Computed values

PBE+D3(BJ) predicts that monoclinic BiSbSeTe<sub>2</sub> (C2/m) has a mean spacing of the layers of 9.842 Å.
DFT-PBEsol predicts that Ti at the Sc position (TiSc) (site 2 of 2) in rhombohedral AlScO<sub>3</sub> (R3) (substituted fraction x = 1/8) has a calculated widest gap near the Fermi level of 3.782 eV and a calculated gap between filled and empty levels of 0.000 eV.
revPBE gives a thin film exposing the (110) face of ZrSi<sub>2</sub> (ca. 7 Å thick) (remark: doubtful) a density of states within about 0.2 eV of the Fermi level of 0.393 states/eV per atom.
DFT-PBEsol gives orthorhombic PdSeS (Pca2<sub>1</sub>) a formation energy of -0.29 eV/atom.
DFT-PBEsol gives a (101)-oriented tetragonal Fe<sub>2</sub>B surface (I4/mcm) (6.4 Å slab) a density of states within about 0.2 eV of the Fermi level of 0.807 states/eV per atom, a spin polarisation near the Fermi level of -35.47 % and a largest spin moment on one atom of 2.390 μB.
PET-OMAD-S+D3(BJ) (machine-learned potential) predicts that orthorhombic CuAgS (Cmcm) (remark: doubtful: it relaxed to a cell whose proportions differ from the given one's by over 8%) has a formation energy of -0.10 eV/atom.
rSCAN gives a (010)-oriented orthorhombic ordered Ga<sub>0.4</sub>Al<sub>0.6</sub> surface (Immm) (10.3 Å slab) (remark: doubtful: it includes the strain energy of another functional's geometry) a surface energy of 0.72 J/m2.
PET-OMat-S (machine-learned potential) predicts that a neutral vacant Te site (VTe) (site 1 of 3) in trigonal MoWSTe<sub>3</sub> (P3m1) (24-atom simulation cell, with respect to the elemental phases) (remark: doubtful: it includes the strain energy of another functional's geometry) has a formation energy of 2.36 eV.
DFT-PBEsol gives C at the As position (CAs) in tetragonal CuMgAs (P4/nmm) (substituted fraction x = 1/8) a substitution energy of 3.16 eV.
PBEsol+D3(BJ) predicts that a neutral vacant O site (VO) (next to 3 Mg and 1 Zn) in trigonal Zn<sub>2</sub>CdMgO<sub>4</sub> (P3m1) (simulation box of 32 atoms) has a calculated widest gap near the Fermi level of 0.519 eV and a calculated gap between filled and empty levels of 0.519 eV.
LAK predicts that a neutral Li interstitial in ScIn2AlO6 (R3) (40-atom cell, from the pure elements) (remark: doubtful: it includes the strain energy of another functional's geometry) has a formation energy of 0.91 eV.
DFT-HSE06 predicts that tetragonal InSc<sub>2</sub>YN<sub>4</sub> (I4/mmm) has a calculated smallest direct gap of 1.757 eV.
vdW-DF2 gives trigonal ordered In<sub>0.75</sub>Ga<sub>0.25</sub>Se (P3m1) (remark: doubtful: the gap is so narrow that the bands may be inverted) a hole mass (harmonic mean over directions) of 0.087 m_e.
DFT-PBEsol gives a (11-20)-oriented trigonal CrNaS<sub>2</sub> surface (P-3m1) (3.5 Å slab) a largest spin moment on one atom of 2.644 μB.
r2SCAN+D3(BJ)-ATM gives a (100)-oriented orthorhombic AlGa<sub>2</sub>As<sub>3</sub> surface (Imm2) (6.0 Å slab) an ionization potential of 5.37 eV.
PBE+D3(BJ) gives a nanosheet of monoclinic MoNbS<sub>4</sub> (Cm) (3 ML) a density of states within about 0.2 eV of the Fermi level of 0.496 states/eV per atom.
DFT-PBEsol gives a (101)-oriented tetragonal CdPd<sub>2</sub>La<sub>2</sub> surface (P4/mbm) (5.3 Å slab) a work function of 2.89 eV.
DFT-PBE predicts that a nanosheet of MoWTeS<sub>3</sub> (remark: doubtful) has an ionization potential of 4.88 eV.
PET-OMAD-S (machine-learned potential) predicts that monoclinic SnTiW<sub>2</sub>S<sub>8</sub> (C2/m) (remark: doubtful: the cell and its end members may not have kept one structure) has an energy of mixing from WSnS4 and WTiS4 in the Imma structure of -0.466 meV/atom.
DFT-PBEsol predicts that the (101) surface of ThCr2Si2-type SrCo2P2 (I4/mmm) (7.1 Å film) has a density of states within about 0.2 eV of the Fermi level of 0.535 states/eV per atom.
DFT-PBE gives rhombohedral TaKO<sub>3</sub> (R3m) a volume of 13.1 Å³/atom. When TaKO3 (Pm-3m) is measured, the volume is 12.69 Å³/atom (298 K, diffraction).
DFT-PBEsol gives the (10-10) surface of Au2CuSn3 (P-3m1) (7.4 Å film) a mean distance to the nearest neighbour of 2.663 Å, a distance between the film's outermost nuclei of 5.964 Å and a shortest distance between two atoms of 2.599 Å.
DFT-PBEsol predicts that a (110)-oriented orthorhombic GaAlInAs<sub>3</sub> surface (C222<sub>1</sub>) (16.5 Å slab) has a surface energy of 1.14 J/m2.
PBE+D3(BJ) predicts that P substituting for S (site 5 of 6) in WMoS3Se (P3m1) (1 in 18) has a lattice constant a of 3.188 Å, a lattice constant c of 24.33 Å, a mean distance from the doped site to its 3 nearest neighbours of 2.430 Å and a change in volume per atom of -0.545 %.